DFT results

1. orthorhombic LuCsSeTe in Pmm2, #25: PBE density 4.541 g/cm³, mean distance to the nearest neighbour 2.962 Å, lattice constant a 4.512 Å, lattice constant b 4.799 Å, lattice constant c 8.686 Å, mean distance from the Lu site to its 4 nearest neighbours 2.806 Å
2. half-Heusler LuNiSb in F-43m: PBE density 9.580 g/cm³, mean distance to the nearest neighbour 2.715 Å, lattice constant a 6.270 Å, mean distance from the Lu site to its 4 nearest neighbours 2.715 Å [experimental value: a = 6.219 Å (diffraction)]
3. wurtzite SnC in P63mc: rev-vdW-DF2 density 6.685 g/cm³, mean distance to the nearest neighbour 2.191 Å, lattice constant a 3.576 Å, lattice constant c 5.863 Å, shortest distance from Sn to another atom 2.191 Å
4. cubic BiInNi4 in F-43m, #216: PBEsol density 10.84 g/cm³, mean distance to the nearest neighbour 2.607 Å, lattice constant a 6.995 Å, mean distance from the Ni site to its first shell of neighbours 2.656 Å
5. rhombohedral GaAsP2S6 in R3, #146: rVV10 density 2.850 g/cm³, mean distance to the nearest neighbour 2.218 Å, lattice constant a 6.424 Å, lattice constant c 19.51 Å, mean distance from the S site to its first shell of neighbours 2.066 Å
6. orthorhombic Ni3Pt3Pd2 in Pmmm, #47: PBEsol density 15.24 g/cm³, mean distance to the nearest neighbour 2.611 Å, lattice constant a 3.792 Å, lattice constant b 3.799 Å, lattice constant c 7.371 Å, mean distance from the Pd site to its 12 nearest neighbours 2.658 Å
7. hexagonal Co6TiGe6 in P6/mmm, #191: PBE density 8.232 g/cm³, mean distance to the nearest neighbour 2.444 Å, lattice constant a 5.033 Å, lattice constant c 7.700 Å, mean distance from the Ti site to its 20 nearest neighbours 3.026 Å
8. willemite-II silicon nitride: PBEsol density 3.435 g/cm³, mean distance to the nearest neighbour 1.752 Å, lattice constant a 6.474 Å, mean distance from the Si site to its 4 nearest neighbours 1.752 Å [experimental value: Si3N4 (β, P63/m): density 3200 kg/m³]
9. cubic ordered Cd0.75Zn0.25 in Pm-3m, #221: PBE density 7.948 g/cm³, mean distance to the nearest neighbour 3.098 Å, lattice constant a 4.382 Å, mean distance from the Cd site to its 12 nearest neighbours 3.098 Å
10. SrPbSnTiO6 in I-4: LDA density 7.520 g/cm³, mean distance to the nearest neighbour 2.080 Å, lattice constant a 5.550 Å, lattice constant c 7.993 Å
11. cubic Ni (nickel) in Fd-3m, #227: PBE density 8.492 g/cm³, mean distance to the nearest neighbour 2.433 Å, lattice constant a 6.506 Å, mean distance from the Ni site to its first shell of neighbours 2.544 Å [experimental value: Ni (α): density 8.9 g/cm³ (293 K)]
12. ZnIn4GeN6 in Cm: PBE density 6.483 g/cm³, mean distance to the nearest neighbour 2.015 Å, lattice constant a 5.989 Å, lattice constant b 10.40 Å, lattice constant c 5.601 Å, β of the conventional cell 90.00 °
13. cubic TaMg7 in Fm-3m, #225, +3% [001] uniaxial strain: PBE density 3.430 g/cm³, mean distance to the nearest neighbour 3.068 Å, shortest distance from Mg to its first shell of neighbours 3.068 Å, longest distance from Mg to its first shell of neighbours 3.131 Å, mean transverse strain -1.056 %
14. Ta2Mo2Ge3Si5 in Amm2: r2SCAN density 8.659 g/cm³, mean distance to the nearest neighbour 2.655 Å, lattice constant a 9.280 Å, lattice constant b 4.651 Å, lattice constant c 8.106 Å, mean distance from the Ta site to its 10 nearest neighbours 2.683 Å
15. orthorhombic Sc2GaN3 in Immm, #71: PBE density 5.061 g/cm³, mean distance to the nearest neighbour 2.193 Å, lattice constant a 3.143 Å, lattice constant b 4.515 Å, lattice constant c 9.324 Å, mean distance from the Ga site to its 6 nearest neighbours 2.207 Å
16. B2 RuTi in Pm-3m, #221, (001) biaxial strain, ε = -1.6%: PBE density 8.662 g/cm³, mean distance to the nearest neighbour 2.647 Å, shortest distance from Ti to its first shell of neighbours 2.647 Å, longest distance from Ti to its first shell of neighbours 2.647 Å, strain normal to the (001) plane 0.950 %
17. cubic NaMgF3 (sodium magnesium fluoride) in Pm-3m, #221: r2SCAN density 2.948 g/cm³, mean distance to the nearest neighbour 2.105 Å, lattice constant a 3.887 Å, mean distance from the Na site to its 12 nearest neighbours 2.749 Å [experimental value: a = 3.955 Å (perovskite, high-temperature form, above 900 C); NaMgF3 (orthorhombic perovskite, Pnma): density 3.058 g/cm³ (298 K)]
18. rhombohedral CdHfO3 (cadmium hafnate) in R32, #155: PBEsol density 8.654 g/cm³, mean distance to the nearest neighbour 2.103 Å, lattice constant a 5.557 Å, lattice constant c 14.59 Å, mean distance from the Hf site to its 6 nearest neighbours 2.090 Å
19. SbB3N4 in Imm2: PBE+D3(BJ) density 3.341 g/cm³, mean distance to the nearest neighbour 1.480 Å, lattice constant a 2.637 Å, lattice constant b 12.88 Å, lattice constant c 6.151 Å, mean distance from the Sb site to its 3 nearest neighbours 2.235 Å
20. Au3Pd in Pmmn: PBE density 16.78 g/cm³, mean distance to the nearest neighbour 2.857 Å, lattice constant a 4.815 Å, lattice constant b 5.770 Å, lattice constant c 4.969 Å, mean distance from the Pd site to its 12 nearest neighbours 2.899 Å
21. Ca2RuH6 in Fm-3m: PBEsol density 3.444 g/cm³, mean distance to the nearest neighbour 1.886 Å, lattice constant a 7.122 Å, mean distance from the Ru site to its 6 nearest neighbours 1.705 Å [experimental value: density 3.32 g/cm³ (fluorite-type metal lattice), a = 7.24 Å (fluorite-type metal lattice, X-ray powder diffraction)]
22. VO2 in I41/amd: r2SCAN density 4.245 g/cm³, mean distance to the nearest neighbour 1.898 Å, lattice constant a 3.776 Å, lattice constant c 9.102 Å, mean distance from the V site to its 6 nearest neighbours 1.916 Å [experimental value: VO2 (monoclinic, P21/c): density 4.65 g/cm³ (X-ray density)]
23. tetragonal ordered AlTe0.5Se0.5 in P4/mmm, #123: r2SCAN density 5.178 g/cm³, mean distance to the nearest neighbour 2.964 Å, lattice constant a 3.458 Å, lattice constant c 6.987 Å, mean distance from the Al site to its 13 nearest neighbours 3.160 Å
24. rhombohedral NaBiO3 (sodium bismuthate(V)) in R3c, #161, initially R3c: r2SCAN density 7.064 g/cm³, mean distance to the nearest neighbour 2.129 Å, lattice constant a 5.673 Å, shortest distance from Bi to another atom 2.088 Å [experimental value: NaBiO3 (R-3): density 6.5 g/cm³ (given as relative density)]
25. corundum (aluminum oxide): PBEsol density 3.945 g/cm³, mean distance to the nearest neighbour 1.863 Å, lattice constant a 4.778 Å, lattice constant c 13.02 Å, mean distance from the Al site to its 6 nearest neighbours 1.919 Å [experimental value: density 3.96 g/cm³ (ceramic, sintered), a = 4.758, c = 12.991 Å (sapphire, 298 K)]
26. orthorhombic AgGaS2 (silver thiogallate) in Amm2, #38: PBEsol density 5.295 g/cm³, mean distance to the nearest neighbour 2.432 Å, lattice constant a 3.492 Å, lattice constant b 3.478 Å, lattice constant c 12.48 Å, mean distance from the Ag site to its 4 nearest neighbours 2.481 Å [experimental value: AgGaS2 (I-42d): density 4.58 g/cm³]
27. tetragonal CuIr2 in I4/mcm, #140: PBEsol density 18.43 g/cm³, mean distance to the nearest neighbour 2.394 Å, lattice constant a 6.117 Å, lattice constant c 4.316 Å, mean distance from the Ir site to its 15 nearest neighbours 2.861 Å
28. HfTa7N8 in Cmmm: r2SCAN density 14.96 g/cm³, mean distance to the nearest neighbour 2.183 Å, lattice constant a 6.249 Å, lattice constant b 17.79 Å, lattice constant c 3.109 Å, mean distance from the Ta site to its 6 nearest neighbours 2.217 Å
29. monoclinic SrC2N2Te2 in C2/c, #15: r2SCAN density 3.885 g/cm³, mean distance to the nearest neighbour 1.633 Å, lattice constant a 11.24 Å, lattice constant b 7.071 Å, lattice constant c 8.496 Å, β of the conventional cell 90.70 °
30. hexagonal NbHfN2 in P-6m2, #187: PBE density 9.472 g/cm³, mean distance to the nearest neighbour 2.134 Å, lattice constant a 3.697 Å, lattice constant c 4.436 Å, mean distance from the Nb site to its 5 nearest neighbours 2.168 Å
31. tetragonal RuO2 (ruthenium(IV) oxide) in I41/amd, #141: PBEsol density 6.220 g/cm³, mean distance to the nearest neighbour 1.961 Å, lattice constant a 3.808 Å, lattice constant c 9.799 Å, shortest distance from Ru to another atom 1.961 Å [experimental value: RuO2 (tetragonal, P42/mnm): density 6.97 g/cm³ (relative density)]
32. tetragonal BiNb2TaO10 in P-4, #81: PBEsol density 6.289 g/cm³, mean distance to the nearest neighbour 1.888 Å, lattice constant a 6.997 Å, lattice constant c 3.968 Å, mean distance from the Bi site to its 4 nearest neighbours 1.998 Å